WTa4N5 (space group P-6m2), uniaxial strain ∥ [0001]: -1% by PBEsol → volume 10.5 Å3/atom
ordered Hf0.5Zr0.5N (space group P-6m2), (0001) biaxial strain, ε = +2.4% by LDA → volume 11.8 Å3/atom
WMo (space group Cmme), at 12 GPa by PET-OMat-S (machine-learned potential) → volume 15.4 Å3/atom
MnNi (space group P4/mmm) by PBEsol → DOS near EF (about ±0.4 eV) 0.956 states/eV per atom, highest Γ-point phonon frequency of the simulation cell 271.4 cm⁻¹, maximum local spin moment 2.731 μB
HgY (space group Pm-3m), +2% biaxial strain in (001), no Poisson relaxation by rSCAN → DOS near EF (about ±0.2 eV) 0.800 states/eV per atom, mean Fermi speed 4.639 10⁵ m/s, elastic strain energy 9.432 meV atom⁻¹, average in-plane stress (tensile positive) 2.872 GPa
HfTiN2 (space group P-6m2), -2% biaxial strain in the (11-20) plane by PBEsol (remark: doubtful) → mean Fermi speed 4.378 10⁵ m/s
Mn2HoCaO6 (space group Pmn2_1) by PBE+U → volume 11.2 Å3/atom
Cu2Pt2RhCo (space group Pmm2) by PBEsol → ρ 14.48 g cm⁻³, mean nearest-neighbor separation 2.571 Å, a-axis length 2.677 Å, unit-cell edge length b 3.673 Å, lattice constant c 7.920 Å, mean distance between the platinum site and the 12 closest atoms 2.640 Å
InGaO3 (space group Cm) by PET-OMat-S (machine-learned potential) → volume 12.8 Å3/atom [lab value: InGaO3 (P63/mmc): volume 11.42 Å³/atom (diffraction)]
rhodochrosite (manganous carbonate) (space group R-3c) by r²SCAN → net spin moment 0.00 μB/atom
Cu2SrO2 (space group I4_1/amd) by PBE+D4 → volume 14.9 Å3/atom
Ti2CoMgO6 (space group R3), +3.6% axial strain along [1-100] at fixed cross-section by LDA+U → maximum local spin moment 2.699 μB
TiSi2C3 (space group P3m1) by rVV10 → DOS near EF (about ±0.2 eV) 0.389 states/eV per atom
ordered Mg0.125Cd0.375Zn0.5O (space group Cm) by PBEsol → ΔEf -1.43 eV per atom
ordered Ga0.5Al0.5As (space group Cm), uniaxial strain ∥ [100]: -0.8% by LDA → orientationally averaged effective hole mass (harmonic average) 0.144 mₑ
thortveitite-type lutetium disilicate by mBJ → conduction-band effective mass 0.51 mₑ
Hf2NiCu (space group Amm2) by SCAN → DOS near EF (about ±0.2 eV) 0.881 states/eV per atom, mean Fermi speed 2.351 10⁵ m/s
PdP2 (space group C2/c), +0.5% biaxial strain in the (001) plane by PBE → orientationally averaged effective hole mass (harmonic average) 0.836 mₑ
Al2GaB3Sb6 (space group P3m1) by PBEsol → volume 23.0 Å3/atom
Cs (caesium) (space group Im-3m) by PBEsol → a-axis length 6.008 Å, ρ 2.035 g cm⁻³, mean nearest-neighbor separation 5.203 Å, minimum distance from Cs to any other atom 5.203 Å [lab value: a = 6.13 Å (bcc, 298 K), density 1.9 g/cm³ (bcc, 293 K)]
Ge2SbAsS5 (space group P3m1) by GLLB-SC → orientationally averaged effective hole mass (harmonic average) 0.987 mₑ
TaSbO5 (space group P2/m) by PBEsol → mean distance between the antimony site and the 6 closest atoms 1.978 Å
TiSiC2 (space group P3m1) by PBEsol → orientationally averaged effective hole mass (harmonic average) 0.689 mₑ
γ-CuTi (space group P4/nmm) by r²SCAN → DOS near EF (about ±0.2 eV) 0.558 states/eV per atom, mean Fermi speed 4.041 10⁵ m/s
P2O3 (space group Pccn) by PBEsol (remark: doubtful) → a-axis length 4.584 Å, unit-cell edge length b 13.10 Å
ordered Cd0.5Hg0.5Te (space group P-6m2), at 1 gigapascals by PBE (remark: doubtful) → lattice constant c 6.628 Å, minimum first-shell distance around Te 2.830 Å, longest Te–neighbour distance in the first coordination sphere 2.830 Å
ordered Ge0.5Si0.5O2 (space group Cmmm), +3.38% shear, axes [001] and [100] by r²SCAN → elastic strain energy 7.042 meV atom⁻¹, stress in shear 7.833 GPa
AlCl3 (aluminium trichloride) (space group C2/m), (001) biaxial strain, ε = +1.2% by PBE+D3(BJ) → orientationally averaged effective hole mass (harmonic average) 1.635 mₑ, elastic strain energy 1.869 meV atom⁻¹, average in-plane stress (tensile positive) 1.087 GPa
ordered K0.5Na3.5NiO3 (space group C2/m) by r²SCAN → net spin moment 0.00 μB/atom
ordered AlW0.5Mo0.5 (space group C2/m), (001) biaxial strain, ε = +2% by PBEsol → calculated electronic band gap 0.00 eV
defect chalcopyrite zinc indium telluride, (001) biaxial strain, ε = +0.8% by PBE+D3 → elastic strain energy 0.555 meV atom⁻¹, average in-plane stress (tensile positive) 0.322 GPa
CaTiO3 (space group P4mm), on the lattice of PbTiO3 by LDA (remark: doubtful) → orientationally averaged effective hole mass (harmonic average) 1.468 mₑ